Computed values

At the r²SCAN with HSE06 band edges level, the Si_As defect in Ca2BiO2(AsO4) (Cmc2_1) (in the growth limit that most favours this defect) (remark: further charges may be stable) shows a formation energy (EF = Eg/2) of -0.23 eV.
According to HSE, Al on Si's site in gamma-Ca2SiO4 (Pnma) (remark: further charges may be stable) has a luminescence band width at room temperature for capture of an electron by the defect with charge 0 of 0.78 eV.
According to HSE, the Al_C-O_C associate in cubic diamond (carbon) has a total magnetisation (charge state +1) of 0 μB, a total magnetisation (charge state 0) of 1 μB, a total magnetisation (charge state -1) of 0 μB and a total magnetisation (charge state -2) of 1 μB.
At the r²SCAN+rVV10 level, Hg2NpO4 (P-1) shows a modulus of the Np atomic spin moment with SO coupling of 0.90 μB.
At the r²SCAN+rVV10 with HSE06 band edges level, interstitial Se in MgZnSe2 (P3m1) shows a number of unpaired electrons in the +2 charge state of 0.00, a number of unpaired electrons in the +1 charge state of 1, a number of unpaired electrons in the 0 charge state of 0.00 and a number of unpaired electrons in the -2 charge state of 0.00.
At the r²SCAN level, the N_O-Sc_Zr associate in monoclinic zirconia (P2_1/c) (remark: N_O–Sc_Zr(+4) may not be converged) shows an Eb for (N_O-Sc_Zr)[4+] from N_O[5+] + Sc_Zr[−] (energy released on pairing) of 1.33 eV.
According to HSE, the Lu_Hf-Cu_i associate in monoclinic hafnium oxide has an Eb for Fermi level at the host's own trapped hole's level (energy released on pairing) of 0.37 eV, an Eb for Fermi energy at mid-gap (energy released on pairing) of 0.34 eV, an Eb for Fermi energy at the conduction band edge (energy released on pairing) of 0.00 eV and an Eb for neutral defects (energy released on pairing) of 4.85 eV.
At the HSE level, the Ru_i defect in ordered PbZr0.5Ti0.5O3 (R3m) (remark: further charges may be stable) shows an E_ZPL (hole capture, initial charge +1) of 2.24 eV, a Franck–Condon relaxation energy on hole trapping by the +1 charge state of 0.61 eV, a mean phonon energy of the q → q + 1 hole-capture transition with q = +1 of 46 meV, a HR factor S, lower limit (h⁺ capture, charge state +1) of 13.2, a classical activation energy for non-radiative capture of a hole by the defect with charge +1 of 1.08 eV and a peak emission energy Eem for hole capture at charge +1 (if radiative) of 1.63 eV.
At the r²SCAN+rVV10 with HSE06 band edges level, the Se_As defect in anorpiment (arsenic trisulfide) (Wyckoff position 2i (0.06, 0.14, 0.33)) shows a number of unpaired electrons in the +1 charge state of 0.00, a number of unpaired electrons in the 0 charge state of 1 and a number of unpaired electrons in the -1 charge state of 0.00.
According to r²SCAN with HSE06 band edges, the K_Ba defect in BaY2O4 (barium yttrium oxide) (Pnma) (in the growth limit that most favours this defect) has a formation energy at the VBM for charge state +1 of 0.91 eV, a formation energy at the VBM for charge state 0 of 1.19 eV and a formation energy at the VBM for charge state -1 of 1.94 eV.
At the r²SCAN level, the (100) surface of CoGeTe (Pbca) (ending in Ge over Te, from the bulk band edges) shows an electron affinity of 4.81 eV.
At the HSE level, the (100) surface of CuAlTeO6 (P4_2nm) (terminated by 3 O over CuAlTe, pattern: 1 of 2 that end so, from the bulk band edges) shows an ionization potential (IP) of 9.04 eV.
According to r²SCAN+rVV10, C8H6CdCl2N4 (Cmcm) has an atomic volume of 11.9 Å³/atom. When C8H6CdCl2N4 (Cmcm) is measured, the volume is 12.29 Å³/atom (223 K, diffraction).
According to r²SCAN with HSE06 band edges, the H_i defect in In(SeO3)(OH) (P-1) has a (+/0) defect level above the top of the valence band of 3.10 eV, a (+/0) defect level below the bottom of the conduction band of 2.07 eV, a (0/−) defect level above the top of the valence band of 3.20 eV and a (0/−) defect level below the bottom of the conduction band of 1.97 eV.
According to r²SCAN, the V_O[0] defect in Ca3Zn3Te2O12 garnet (O-rich limit) has an E_f of 3.59 eV.
At the r²SCAN with HSE06 band edges level, the N_O defect in CaTi2O4-type magnesium aluminate (Wyckoff site 4a, x = 0, y = 0, z = 0) (remark: further charges may be stable) shows a luminescence band width at room temperature for capture of an electron by the defect with charge 0 of 0.89 eV.
According to r²SCAN with HSE06 band edges, the V_As defect in ordered MgSiAs0.5P1.5 (C2) has a ZPL position for electron capture by a center of charge +1 of 1.03 eV, a lattice reorganization energy λ (e⁻ capture, initial q = +1) of 0.35 eV, a mean phonon energy of the q → q − 1 electron-capture transition with q = +1 of 29 meV, a lower-bound estimate of the Huang–Rhys parameter S for electron trapping in charge state +1 of 12.0, a classical barrier height Eb for radiationless electron capture at defect charge +1 of 0.33 eV and a luminescence band maximum for radiative capture of an electron by the defect with charge +1 of 0.68 eV.
According to r²SCAN, a random alloy of Cu2V0.5As1.5O7 (C2/c) has an atomic volume of 12.8 Å³/atom.
According to r²SCAN, the (100) surface of cubic silicon diarsenide (terminated by As over Si) has a vertical relaxation of surface arsenic (negative towards the centre of the slab) of 0.17 Å.
At the r²SCAN+rVV10 level, Cu2Mg3Cl8 (C2/m) shows a calculated smallest valence-to-conduction band separation at the same k-point of 3.24 eV.
According to r²SCAN, the (331) surface of cubic rubidium hexafluorotitanate (terminated by 2 F over RbF) has a vertical relaxation of surface fluorine (negative towards the centre of the slab) of -0.09 Å.
According to HSE, the (100) surface of GaCrTaO6 (P42nm) (ending in 3 O over GaCrTa, from the bulk band edges) has an electron affinity of 5.67 eV.
According to HSE, the Lu_i defect in Lu2Si2O7 (lutetium pyrosilicate) (C2/m) (remark: further charges may be stable) has a (3+/2+) defect level above the top of the valence band of 4.34 eV, a (3+/2+) defect level below the bottom of the conduction band of 2.20 eV, a (2+/+) defect level above the top of the valence band of 5.17 eV and a (2+/+) defect level below the bottom of the conduction band of 1.37 eV.
According to r²SCAN, a random alloy of In0.933Bi0.067N (P63mc) has an energy of mixing of 20.2 meV/atom, a regular-solution interaction parameter of 0.651 eV per shared site, a theoretical density of 7.06 g cm⁻³ and a relative volume of mixing ΔV_mix/V_Vegard of -0.1 %.
At the r²SCAN with HSE06 band edges level, the V_O defect in Zn3O(SO4)2 (zinc oxysulfate) (P2_1/m) (2e (0.98, 0.25, 0.51), under optimal growth conditions for forming this defect) (remark: further charges may be stable) shows a formation energy at the VBM for charge state +2 of -2.64 eV, a formation energy at the VBM for charge state +1 of -0.61 eV and a formation energy at the VBM for charge state 0 of 0.97 eV.
At the r²SCAN level, Cl migration by the interstitial mechanism in LiTaO3 (R3c) (rhombohedral, charge -1) (remark: In r2SCAN another form that isn't compact lies up to 0.3 eV below the one that the barrier counts from) shows a three-dimensional migration energy of 1.05 eV.
According to DD-RSH-CAM, the Li_Mg defect in ordered CaMgGe0.5Si0.5 (P4mm) has a (0/−) defect level above the top of the valence band of 0.01 eV and a (0/−) defect level below the bottom of the conduction band of 0.38 eV.
According to r²SCAN+rVV10 with HSE06 band edges, Zn vacancy in Ag2ZnSnTe4 (I-4) (in the growth that favours it most) has a formation energy (EF = Eg/2) of 0.57 eV.
According to r²SCAN with HSE06 band edges, the Ta_i defect in zinc-blende Ge0.5Si0.5 (F-43m) (in the growth limit that most favours this defect) has a formation energy at the VBM for charge state +3 of 4.83 eV, a formation energy at the VBM for charge state +2 of 4.15 eV, a formation energy at the VBM for charge state +1 of 4.28 eV, a formation energy at the VBM for charge state 0 of 4.86 eV and a formation energy at the VBM for charge state -1 of 5.80 eV.
At the r²SCAN with HSE06 band edges level, O on P's site in ZnIn2SnP4 (I-42m) shows an E_ZPL (hole capture, initial charge -1) of 0.80 eV, a Franck–Condon relaxation energy on hole trapping by the -1 charge state of 0.25 eV, a mean phonon energy of the q → q + 1 hole-capture transition with q = -1 of 28 meV, a HR factor S, lower limit (h⁺ capture, charge state -1) of 8.8, a classical activation energy for non-radiative capture of a hole by the defect with charge -1 of 0.31 eV and a peak emission energy Eem for hole capture at charge -1 (if radiative) of 0.55 eV.
At the HSE level, the Ti_i defect in TiGeO4 (Cmmm) shows a (4+/3+) defect level above the top of the valence band of 2.79 eV and a (4+/3+) defect level below the bottom of the conduction band of 0.10 eV.
At the r²SCAN+U level, the (01-1) surface of Mn(PO4)F (P-1) (terminated by half a layer of O over P, half a layer of O and 2 O) shows a height of occupied surface states above the valence-band maximum (VBM) of 0.34 eV and a mean of the two principal surface stresses (tension positive) of -0.6 N/m.